When rhombohedral Al1 N1 (R3m) (+1.6% uniaxial deformation along [0001], cell otherwise fixed) is calculated with HSE06+BSE, the refractive index at 589 nm with excitons is 2.180. In the lab, unstrained Al1 N1 (P63mc) shows a refractive index of 2.15 (infrared).
When rhombohedral F1 N1 Sr2 (R$\bar{3}$m) is calculated with r2SCAN, the formation energy is -2.08 eV/atom.
When tetragonal Ge3 La2 Ni4 Zn1 (P$\bar{4}$m2) is calculated with optB88-vdW, the density of states within about 0.2 eV of the Fermi level is 0.654 states/eV per atom.
We ran rMS-RPBEl on monoclinic Au2 Cu2 In1 (C2/m) and found that its volume is 15.7 Å³/atom.
We ran PBEsol+SOC on orthorhombic N2 Ni1 Pb2 (Fmmm) and found that its density of states within about 0.4 eV of the Fermi level is 0.698 states/eV per atom, its largest spin moment on one atom is 0.353 μB and its largest orbital moment on one atom, in size is 0.020 μB.
When alpha-Ta$_{2}$C (P$\bar{3}$m1) is calculated with HISS, the density of states within about 0.4 eV of the Fermi level is 0.199 states/eV per atom.
We ran BEEF-vdW on tetragonal Hg3 Te5 Zn2 (I$\bar{4}$m2) (-2.4% [001] uniaxial strain) (remark: doubtful: the differences between the cells may be largely numerical noise or rounding; without LO-TO splitting) and found that its highest zone-center phonon frequency is 169 cm-1.
When delafossite AgAlO$_{2}$ (R$\bar{3}$m) is calculated with HSE06, the calculated band gap is 2.83 eV. When it is measured, the band gap is 3.2 eV (3-layer polytype, powder, diffuse reflectance).
When rhombohedral Hg1 Se2 Te2 Zn3 (R3m) (-1% [1$\bar{1}$00] uniaxial strain) is calculated with MACE-MPA-0 (machine-learned potential) (remark: without LO-TO splitting), the highest zone-center phonon frequency is 203 cm-1.
We ran PET-OMAD-S (machine-learned potential) on tetragonal Al1 Cu2 S4 Tl1 (I$\bar{4}$2m) and found that its volume is 19.8 Å³/atom.
We ran PBEsol on tetragonal Cs1 K1 Mg2 P2 (P4mm) and found that its formation energy is -0.65 eV/atom.
We ran MACE-MPA-0 (machine-learned potential) on Ba2Sb2O2Te3 (C2/m) and found that its shear modulus (Hill average) is 17.79 GPa, its Young's modulus (Hill average) is 44.75 GPa, its highest zone-centre vibration of the computed cell is 572.2 cm⁻¹, its Poisson's ratio (Hill average) is 0.258, its longitudinal speed of sound in a polycrystal is 3.106 km/s and its transverse speed of sound in a polycrystal is 1.775 km/s.
When trigonal Ba1 Li2 Sb2 Sr1 (P$\bar{3}$m1) is calculated with AM05, the calculated band gap is 0.48 eV.
We ran PBEsol on trigonal Cu8 Ni1 Pt3 (P$\bar{3}$m1) and found that its lowest optical phonon at the zone centre (negative if imaginary) is 85.64 cm⁻¹.
We ran r2SCAN on orthorhombic Cd2 Mg1 Te3 (Imm2) (remark: without LO-TO splitting) and found that its highest zone-center phonon frequency is 248 cm-1.
We ran rVV10 on cubic CH$_{4}$ (I$\bar{4}$3m) (P = 2 GPa) and found that its calculated smallest direct gap is 8.004 eV.